Simulation summary

formula; space group; system; method; volume [Å³ per atom]; measured
IrLiCs₂Cl₆; Fm3̄m, no. 225; -; SG4; 25.3; -
CdRuSrH₆; Cm, no. 8; -; r2SCAN; 11.2; -
ZnAg₂SiS₄; Pc, no. 7; -; HSE06; 21.2; -
Al₂GaIn₂As₅; I4̄m2, no. 119; -; r2SCAN; 25.0; -
BaAsO₃; R3m, no. 160; -; HSE06; 17.6; -
YAl3C3; P63/mmc; -; PBEsol; 12.4; -
Zr2PtS2Se4; P3m1; -; r2SCAN+rVV10; 23.2; -
ScZrSb; P4/nmm, no. 129; -; PBEsol; 21.7; -
B19 IrW; -; (100)-plane biaxial strain: +0.75%; PET-OMat-S (machine-learned potential); 15.3; unstrained IrW (Pmma): volume 14.78 Å³/atom (diffraction)
Fe₂Ir₂CaSrSi₄; C222, no. 21; -; r2SCAN; 16.6; -
AlGa₃PAs₃; Pmm2, no. 25; (001)-plane biaxial strain: +3%; r2SCAN; 22.9; -
GaZn₂LiO₄; I4̄2m, no. 121; -; PBEsol; 11.3; -
ZnAgSc₂Ba; I4mm, no. 107; -; PBEsol; 25.7; -
rock-salt magnesium selenide; Fm3̄m, no. 225; -; r2SCAN; 20.4; -
HgLiSeI; R3m, no. 160; -; SCAN0; 30.0; -
SnRhV; F4̄3m, no. 216; -; r2SCAN; 18.2; -
In₃ScLa₂Te₆; Cm, no. 8; -; PET-OMat-S (machine-learned potential); 36.1; -
Sr2Se3; I41md; at 2 GPa; mBEEF; 27.9; -
MgCaRb₂F₆; Fm3̄m, no. 225; at 3 GPa; SevenNet-0+D3(BJ) (machine-learned potential); 14.9; -
TiCuAl2; Fm-3m; -; r2SCAN; 14.6; -
TiRb₂Br₂Cl₄; I4/mmm, no. 139; -; MS1; 31.2; -
BiSr₃O; Pm3̄m, no. 221; -; LDA; 25.7; -
SrCO₃ (strontium carbonate); R3m, no. 160; ε_[0001] = +1.5%, uniaxial; PBE0-1/3; 13.1; unstrained SrCO3 (Pnma): volume 12.84 Å³/atom (diffraction)
Ni₃Ti₂; C2/m, no. 12; -; MACE-MPA-0 (machine-learned potential); 12.8; -